Within rev-vdW-DF2, GeSi3C [No. 160] (+1.2% isotropic strain within the (0001) plane) is found to have a N(E) within ~0.2 eV of E_F of 0.056 states/eV per atom, an E_strain of 2.949 meV/atom and a mean in-plane stress σ_∥ (positive = tensile) of 2.359 GPa.

B2 MnPd [Pm-3m] (+0.5% biaxial strain in the (001) plane) was studied in SCAN, where its N(E) within ~0.4 eV of E_F equals 0.467 states/eV per atom.

PbGeS2 [No. 26] (ε_[100] = -0.5%, uniaxial) was studied in rev-vdW-DF2, where its maximum distance from S to its first-shell neighbors equals 2.501 Å and its ⟨ε_⊥⟩ equals 0.206 %.

Ni6ZrSi6 [No. 191] was studied in r2SCAN, where its volume per atom equals 12 Å³ per atom.

TiHgNSb [No. 156] (external pressure of 4 GPa) was studied in PBE, where its volume per atom equals 22 Å³ per atom.

Within r2SCAN, Al2GaYN4 [No. 25] is found to have an effective mass of electrons of 0.34 m_0.

As measured, Ti5Te4 (I4/m) at ambient pressure has a volume of 21.65 Å³/atom (diffraction). Ti5Te4 [I4/m] (at 8 GPa) was studied in PET-OMat-S (machine-learned potential), where its volume per atom equals 20 Å³ per atom.

Within GFN1-xTB (tight binding), Pt4S5Se3 [Pm] (remark: doubtful: it relaxed to a cell whose proportions differ from the given one's by over 8%) is found to have a N(E) within ~0.4 eV of E_F of 0.102 states/eV per atom.

GeSi2N4 [No. 11] (-0.5% isotropic strain within the (010) plane) was studied in HSE06@PBE, where its calculated smallest direct gap equals 5.479 eV.

Sr2LaRuO6 [R-3] (-3% biaxial strain in the (11-20) plane) was studied in vdW-DF, where its largest on-site spin moment equals 1.921 μB.

Ge2SbGaTe5 [P3m1] was studied in rev-vdW-DF2, where its volume per atom equals 28 Å³ per atom.

Within r2SCAN, PbCdSe2 [R-3m] (at 1 GPa) is found to have an a-axis length of 4.172 Å, a c-axis length of 20.45 Å, a mass density of 7.717 g/cm^3, a nearest-neighbor distance averaged over all atoms of 2.905 Å and a mean Cd-site bond distance (CN = 6) of 2.857 Å.

Experimentally, SnCdF6 (R-3) has a = 5.37, c = 14.47 Å (diffraction). Within PBE, SnCdF6 [No. 148] (remark: doubtful) is found to have an a-axis length of 5.643 Å.

Ti5Si3 [No. 193] was studied in PBEsol, where its N(E) within ~0.4 eV of E_F equals 0.698 states/eV per atom.

Within LDA, CaS2 [No. 139] is found to have a calculated band gap of 1.0 eV.

Zn3Hg2SeTe4 [No. 44] (-1.5% isotropic strain within the (001) plane) was studied in PET-OMat-S (machine-learned potential), where its volume per atom equals 31 Å³ per atom.

Experimentally, MgAgY (P-62m) has a volume of 23.37 Å³/atom (diffraction). MgAgY [No. 189] was studied in PBEsol, where its volume per atom equals 23 Å³ per atom.

CaSiO3 [No. 167] was studied in HSE06@PBE, where its calculated band gap equals 5.7 eV.

TiHfSi2 [No. 11] (-1.6% isotropic strain within the (001) plane) was studied in PBEsol, where its a-axis length equals 5.016 Å, its unit-cell edge length b equals 3.626 Å, its c-axis length equals 6.771 Å, its mass density equals 7.620 g/cm^3, its nearest-neighbor distance averaged over all atoms equals 2.490 Å and its shortest Ti–X distance (X in the first shell) equals 2.564 Å.

Experimentally, AlN (P63mc) has a volume of 10.43 Å³/atom (diffraction). Within SevenNet-0 (machine-learned potential), AlN [No. 216] is found to have a volume per atom of 11 Å³ per atom.

Within LDA, Ni4Sb3S5 [No. 146] is found to have a N(E) within ~0.4 eV of E_F of 0.531 states/eV per atom.

Within PBE, Y2LuLaO6 [No. 156] (-1.5% isotropic strain within the (0001) plane) is found to have a strain perpendicular to the (0001) plane of 1.709 %.

Within MACE-MPA-0+D3(BJ) (machine-learned potential), Ga2TeSe [No. 160] is found to have a volume per atom of 27 Å³ per atom.

Within PBE+D3(BJ), Ti2SSe2Te [No. 156] is found to have a N(E) within ~0.2 eV of E_F of 0.596 states/eV per atom.